Simulation summary

crystal & symmetry & system & functional & remark & result & measured \\
\hline
ZnHgTe2 & R3m & -1% biaxial strain in the (0001) plane & DFT-LDA & - & ΔE vs. the undeformed cell 1.703 meV/atom; mean in-plane stress σ$_∥$ (positive = tensile) -0.903 GPa & - \\
L10 FeNi & - & - & DFT (PBE) & doubtful & average band velocity magnitude at E$_F$ 4.591 10⁵ m/s & - \\
ScNbO4 & Cmmm & +2.25% shear strain between [001] and [100] & r2SCAN meta-GGA & - & calculated band gap E$_g$ 2.45 eV & unstrained ScNbO4 (monoclinic wolframite-type, P2/c): band gap = 4.8 eV (powder, UV-vis diffuse reflectance) \\
cubic Al$_4$PSb$_3$ & P$\bar{4}$3m, No. 215 & +1% uniaxial deformation along [111] & DFT (PBEsol) & without LO-TO splitting & highest Γ-point phonon frequency 361 cm-1 & - \\